First-principles data

* NaMn7O12 (Im-3): PBE+U V/N 10 Å³ per atom
* RuIr2 (P-3m1): SevenNet-l3i5 (machine-learned potential) V/N 14 Å³ per atom
* CsCl-type RuSi (#221), at 12 GPa: PBEsol V/N 12 Å³ per atom
* O2 Pb1 (#136): PBEsol V/N 16 Å³ per atom [measured: volume 13.87 Å³/atom (diffraction)]
* awaruite (FeNi3), [001] axis strained uniaxially by +0.5%: r2SCAN V/N 11 Å³ per atom [measured: unstrained FeNi3 (Pm-3m): volume 11.14 Å³/atom (diffraction)]
* 3C-SiC (#216), biaxially strained by +1% in the (111) plane: PBEsol V/N 11 Å³ per atom [measured: unstrained SiC (F-43m): volume 10.35 Å³/atom (diffraction)]
* Ag1 Co2 Cu3 Sn2 (#38): PBEsol V/N 14 Å³ per atom
* rutile WO2: PET-MAD-S 1.6 (machine-learned potential) V/N 11 Å³ per atom [measured: WO2 (P21/c): volume 11.09 Å³/atom (diffraction)]